Simulation summary

ordered Sc0.5Ga0.5N (P4/nmm) was studied in B1WC, where its calculated direct gap Eg,dir equals 1.471 eV. Within HSE, ordered Mg0.4Zn0.6Se0.2Te0.8 (R3m) is found to have a calculated direct gap Eg,dir of 2.211 eV. NaAlAsH (P6_3mc) (at 12 GPa) was studied in HSE, where its calculated direct gap Eg,dir equals 3.697 eV. Within TASK, In5AlAs2Sb4 (P3m1) (remark: doubtful: the gap is so narrow that the bands may be crossed or inverted) is found to have a calculated direct gap Eg,dir of 0.088 eV. Within HSE, RbScTe2 (R-3m) (+1% uniaxial strain along [1-100]) is found to have a calculated direct gap Eg,dir of 2.233 eV. Within r²SCAN, In5AlP6 (R3) is found to have a calculated direct gap Eg,dir of 1.486 eV. Within HSE, anatase TiO2 (I4_1/amd) is found to have a calculated direct gap Eg,dir of 3.911 eV. Experiment gives TiO2 (I41/amd) a smallest direct gap of 3.5 eV (anatase). Within HSE, wurtzite GaP (ε_biax = +1.5% in the (11-20) plane) is found to have a calculated direct gap Eg,dir of 2.156 eV. When GaP (P63mc) is measured, the band gap is 2.19 eV (nanostructure, film, 10 K, photoluminescence excitation). Within r2SCAN+D3(BJ)-ATM, Ga2SeTe2 (Cc) (-1% biaxial strain in the (010) plane) is found to have a calculated direct gap Eg,dir of 1.476 eV. Experimentally, unstrained Ga2SeTe2 (defect zincblende, vacancies without long-range order, F-43m) has a band gap of 1.27 eV (optical transmission and reflectance). ordered Cd0.75Zn0.25S0.25Te0.75 (P3m1) was studied in r2SCAN+SOC, where its calculated direct gap Eg,dir equals 0.480 eV. Al3P2Sb (I-4m2) (-1% uniaxial strain along [001]) was studied in HSE, where its calculated direct gap Eg,dir equals 1.843 eV. Within HISS, ordered PbSnS0.5Se1.5 (Pmm2) is found to have a calculated direct gap Eg,dir of 0.333 eV.